DFT results

[DFT (PBEsol)] CsHO in Cmc21: V/N = 17.5 Å3/atom
[v2-sregTM] magnesium zinc oxide MgZn2O3 in #139, at 4.5 GPa: computed lowest direct band-gap energy E_dir = 3.141 eV [measured: MgZn2O3 (alloy, P63mc): band gap 3.99 eV (film, optical transmission)]
[vdW-DF-cx] S (sulphur) in #67: V/N = 23.5 Å3/atom [measured: S (Fddd): volume 25.76 Å³/atom (298 K, diffraction)]
[DFT (PBEsol)] Nb-Ni-Pt compound Nb6NiPt in #200: VRH Poisson's ratio = 0.317, polycrystalline longitudinal elastic wave velocity vl = 5.650 km s⁻¹, polycrystalline transverse sound velocity = 2.922 km s⁻¹, Debye temperature from elastic constants = 383.0 K
[r2SCAN meta-GGA] CdIn2Te4 in I-42m (remark: doubtful): low-frequency dielectric constant = 11.6
[GW (G0W0@r2SCAN)] Cd2V2O7 (cadmium pyrovanadate) in #12: computed electronic band gap = 4.36 eV
[r2SCAN meta-GGA] zirconium arsenide Zr2As in #189: V/N = 19.9 Å3/atom
[r2SCAN+rVV10] La4Si3GeO14 in Pm: computed lowest direct band-gap energy E_dir = 5.096 eV